{"compound": "MgV2B6", "space_group": "P6/mmm", "method": "PET-MAD-S 1.6 (machine-learned potential)", "V/N [Å³ per atom]": 8}
{"compound": "CTe2", "space_group": "Cmce", "system": "at 6 GPa", "method": "LDA", "V/N [Å³ per atom]": 20}
{"compound": "Ag4Zn2SnSiO8", "space_group": "P1", "system": "-2.4% biaxial strain in the (100) plane", "method": "HSE06", "V/N [Å³ per atom]": 14}
{"compound": "Li2BaCrO4", "space_group": "I-42m", "method": "AM05+U", "V/N [Å³ per atom]": 13}
{"compound": "Cu2HfTe3", "space_group": "P2_1/m", "method": "rVV10", "V/N [Å³ per atom]": 26, "experiment": "Cu2HfTe3 (C2/m): volume 24.42 Å³/atom (diffraction)"}
{"compound": "Sc4AlSeS2", "space_group": "P2/m", "method": "vdW-DF2", "V/N [Å³ per atom]": 21}
{"compound": "Ag9Cu", "space_group": "P4/m", "system": "+1.5% biaxial strain in the (100) plane", "method": "PET-OMAD-S (machine-learned potential)", "V/N [Å³ per atom]": 16}
{"compound": "Sr3Li2Zn2As4", "space_group": "P-3m1", "method": "PET-MAD-S 1.6 (machine-learned potential)", "V/N [Å³ per atom]": 23}
{"compound": "Hf3Ni4", "space_group": "I4/mmm", "method": "HSE06", "V/N [Å³ per atom]": 15}
{"compound": "GaAl3SbAs3", "space_group": "P3m1", "system": "-1.2% biaxial strain in the (0001) plane", "method": "PBEsol", "V/N [Å³ per atom]": 24}
{"compound": "Sc2GaZn", "space_group": "Fm-3m", "method": "LDA", "V/N [Å³ per atom]": 17}
{"compound": "Ti2NbMo5", "space_group": "P4/mmm", "method": "r2SCAN", "V/N [Å³ per atom]": 16}
{"compound": "Ta3SBr7", "space_group": "Cm", "method": "r²SCAN+D3(BJ)", "V/N [Å³ per atom]": 25}
{"compound": "HfPd2In", "space_group": "P4/mmm", "system": "biaxial ε_∥ = -0.8%, (001) plane", "method": "HSEsol+SOC", "V/N [Å³ per atom]": 17}
{"compound": "FePd7", "space_group": "I4/mmm", "method": "PBEsol", "V/N [Å³ per atom]": 14}
{"compound": "AlTaN2O", "space_group": "P4mm", "system": "under 10 GPa", "method": "HSE12s+SOC", "V/N [Å³ per atom]": 13}